Computed values

We ran DFT-r2SCAN on BaCaN in R3m and found that its formation energy from the elements is -0.69 eV atom⁻¹.
We ran DFT-r2SCAN on Ti2TcB2 in Cmmm and found that its volume per atom is 11.1 A^3/atom.
When Ag7Sn intermetallic in P-6m2, No. 187 is calculated with r2SCAN, Reuss's bound at 300 K, the r2SCAN Reuss-averaged bulk modulus at 300 K is 86.2 GPa.
We ran a learned potential, quasi-harmonic to first order, on a structure that the potential relaxed and DFT didn't on SrNi2As2 (strontium nickel arsenide) in I4/mmm, No. 139 and found that its average linear thermal expansion coefficient at 300 K (machine-learning potential) is 21.4 ppm/°C, its mean Grüneisen constant at 300 K using a machine-learned force field is 1.96, its thermal pressure coefficient αK_T at 300 K (MLIP) is 4.42 MPa/K, its linear thermal expansion coefficient along the a axis at 300 K from a machine-learning potential is 17.9 ppm/°C, its coefficient of thermal expansion in the b direction at 300 K calculated with a machine learning interatomic potential is 17.9 ppm/°C and its thermal expansion coefficient along the c axis at 300 K from a machine-learned potential is 28.3 ppm/°C.
We ran r2SCAN+rVV10 on NaNbSe2 (sodium niobium selenide) in P63/mmc, No. 194 and found that its D_calc is 5.65 g/cm³, its formation energy with respect to competing phases is 12 meV/atom and its E_coh is 4.52 eV atom⁻¹.
When K2PbSnO3 (potassium lead tin oxide) in P21, No. 4 is calculated with DFT-PBEsol, the formation energy from the elements is -1.36 eV atom⁻¹.
We ran r2SCAN+rVV10 on Si2H2Te in P21/m, No. 11 and found that its volume per atom is 20.8 A^3/atom.
We ran r2SCAN+rVV10 on PbBrCl in Pnma and found that its theoretical energy band gap is 3.81 eV.
We ran r2SCAN+rVV10 on InTe2 (indium telluride) in P-3m1, No. 164 and found that its total solar absorptance of a smooth, flat surface is 40 %, its −ε′/ε″ (633 nm) is 0.00, its power reflection coefficient at 633 nm is 57 %, its daylight transmittance at a film thickness of 10 nm is 16 % and its reflectance difference between polarizations at 633 nm is 7 points.
When Tl4TiS4 in P-1 is calculated with r2SCAN+rVV10, the volume per atom is 28.3 A^3/atom.
We ran r2SCAN+rVV10 on Ac2OsIrI (actinium osmium iridium iodide) in P-6m2, No. 187 and found that its formation energy from the elements is -0.81 eV atom⁻¹.
As measured, K2SiO3 (P21/c) has a volume of 16.80 Å³/atom (diffraction). When K2SiO3 in Cmcm, No. 63 is calculated with r2SCAN+rVV10, the volume per atom is 16.2 A^3/atom.
When HoBi2O4I in P4/mmm, No. 123 is calculated with DFT-HSE06 (remark: 4f levels left out), the theoretical energy band gap is 2.17 eV.
We ran DFT-r2SCAN on NaTl2Sn in P4/mmm and found that its volume per atom is 27.2 A^3/atom.
We ran self-consistent phonons (a learned potential corrected by r2SCAN, on DFT's structure as the potential relaxed it when warm) on Na2SiN2 in Ibam, No. 72 (temperature: 20) and found that its static frequency of the softest supercell mode at 20 K from SCPH with an r2SCAN-corrected MLIP is -15 cm^-1, its lowest static phonon frequency among unit-cell-doubling modes at 20 K from SCPH using an r²SCAN-corrected interatomic potential is -15 cm^-1, its static SCPH frequency of the lowest zone-center optical mode at 20 K using an r2SCAN-corrected MLIP is 59 cm^-1, its static ω of the lowest optical phonon at Γ (if polar, T = 20 K, SCPH, r²SCAN-corrected ML potential) is 59 cm^-1, its anharmonicity measure σ at 20 K from SCPH with an r2SCAN-corrected potential is 0.17 and its V(20 K) from SCPH with an ML potential corrected to r²SCAN is 12.52 A^3/atom.
When MgGa2S4 (magnesium gallium sulfide) in R-3m, No. 166 is calculated with r2SCAN+rVV10 with independent particles and HSE06's gap, at 589 nm, the refractive-index anisotropy Δn at 589 nm (when below the direct energy gap) is 0.094 and the refractive index n at 589 nm (below the direct band gap) is 2.41.
We ran r2SCAN+rVV10 on CsCaI3 (cesium calcium iodide) in Cmcm, No. 63 and found that its conduction-band density of states effective mass is 0.76 mₑ, its electron effective mass in the lightest direction is 0.36 mₑ, its electron effective mass in the heaviest direction is 1.67 mₑ, its vertical energy gap from the conduction band edge to the next band up is 0.31 eV, its density of states effective mass of holes mdh is 1.59 mₑ and its lowest hole effective mass in any crystal direction is 0.78 mₑ.
When HfTaSe (hafnium tantalum selenide) in P4/nmm, No. 129 is calculated with r2SCAN+rVV10, the volume per atom is 19.9 A^3/atom.
We ran rev-vdW-DF2 on PbNbS2 (lead niobium sulfide) in P63/mmc, No. 194 and found that its D_calc is 6.89 g/cm³, its formation energy with respect to competing phases is -23 meV/atom and its electronic density of states at the Fermi level N(EF) is 0.28 per eV per atom.
When AgHgGaSe3 (silver mercury gallium selenide) in Cc, No. 9 is calculated with r2SCAN+rVV10, the conduction-band density of states effective mass is 0.06 mₑ, the electron effective mass in the lightest direction is 0.06 mₑ, the electron effective mass in the heaviest direction is 0.08 mₑ, the vertical energy gap from the conduction band edge to the next band up is 1.26 eV, the density of states effective mass of holes mdh is 1.35 mₑ and the lowest hole effective mass in any crystal direction is 0.59 mₑ.
We ran DFT-r2SCAN on K2Zn(CO3)2 in P-4, No. 81 and found that its formation energy from the elements is -1.67 eV atom⁻¹.
We ran rev-vdW-DF2 on KNaCd2P2 (potassium sodium cadmium phosphide) in Pmma, No. 51 and found that its volume per atom is 25.3 A^3/atom.
When SrPr2Pt3 in Cmcm is calculated with r2SCAN+rVV10, the D_calc is 10.69 g/cm³, the formation energy with respect to competing phases is 14 meV/atom and the electronic density of states at the Fermi level N(EF) is 0.50 per eV per atom.
When BaIn2Te4 in Cccm is calculated with r2SCAN+rVV10, averaged at 300 K, the average effective mass of holes is 0.84 mₑ.